Calculations on a two-dimensional crystal of CdO with DFT-r2SCAN yield a calculated band gap Eg of 0.3 eV. Calculations on Al6Te7 (space group P21/m) (on the lattice of Al6Se7) with DFT-PBEsol yield a calculated band gap Eg of 0.0 eV. Calculations on AlIn₂N₃ (space group #164) with GW (G₀W₀@LDA) yield a calculated band gap Eg of 1.7 eV. Calculations on Pb₄Se₅Sn (space group #139) (under biaxial strain of +2% in the (001) plane) with DFT-HSE06 yield a calculated band gap Eg of 0.6 eV. Calculations on NbO₄Y (space group #65) (under 12 GPa) with GW (G₀W₀@LDA) yield a calculated band gap Eg of 3.9 eV. In the lab, NbO4Y (C2/c) at ambient pressure shows a band gap of 4.4 eV (transmittance). Calculations on Sn5C3 (space group Pm) (at 3 GPa) with DFT-PBEsol yield a calculated band gap Eg of 0.0 eV. Calculations on AsF₅ (space group #87) (+1% equibiaxial strain in (001), other strain components zero) with HSE06@PBE yield a calculated band gap Eg of 5.8 eV. Calculations on CrSb2F12 (space group P-1) with DFT (LDA) yield a calculated band gap Eg of 0.0 eV.